DFT results

| Compound | Symmetry | System | Functional | Remark | Atomic volume [Å³/atom] | lab value |
|---|---|---|---|---|---|---|
| tetragonal intermetallic Ca3MgCu2 | No. 123 | -1% biaxial strain parallel to (100) | r2SCAN | - | 25 | - |
| tetragonal Sn2ClF5 | No. 107 | - | SCAN0 | - | 22 | - |
| 15R-SiC | No. 160 | pressurized to 10 GPa | PET-OMat-S (machine-learned potential) | - | 10 | SiC (P3m1) at ambient pressure: volume = 10.34 Å³/atom (diffraction) |
| tetragonal hafnium nickel silicide HfNi2Si2 | No. 139 | pressurized to 15 GPa | PBEsol | - | 12 | - |
| CrPdFeNi3 | R3m | - | PBEsol | not the ground state | 12 | - |
| fergusonite YTaO4 | No. 15 | - | HSE03 | - | 12 | YTaO4 (P2/c): volume = 12.25 Å³/atom (diffraction) |
| Sn3CdSSe3 | R3m | - | vdW-DF2 | doubtful: the cell's symmetry or starting geometry may have kept it from a lower structure | 30 | - |
| orthorhombic calcium vanadium oxide Ca3VO4 | No. 65 | - | PBEsol+U | not the ground state | 13 | - |
| hexagonal magnesium germanide Mg2Ge | No. 189 | - | vdW-DF2 | - | 21 | - |
| TaNi | P4/mmm | - | optB88-vdW | - | 14 | - |
| WHfTiO6 | P1 | - | HSE06 | - | 21 | - |
| Lu3Sc3TaO12 | R3 | - | MACE-MPA-0 (machine-learned potential) | - | 12 | - |
| rhombohedral scandium nitride ScN | No. 160 | - | MACE-MPA-0 (machine-learned potential) | - | 15 | ScN (Fm-3m): volume = 11.46 Å³/atom (diffraction) |
| Pd4InGaAl4 | C2/m | at 6 GPa | PBEsol | - | 16 | - |
| Nb5Co | P2/m | - | r2SCAN | - | 17 | - |
| wurtzite InP | P63mc | +1.5% uniaxial strain along [1-100] | Vashishta (force field) | - | 26 | unstrained InP (F-43m): volume = 25.03 Å³/atom (diffraction) |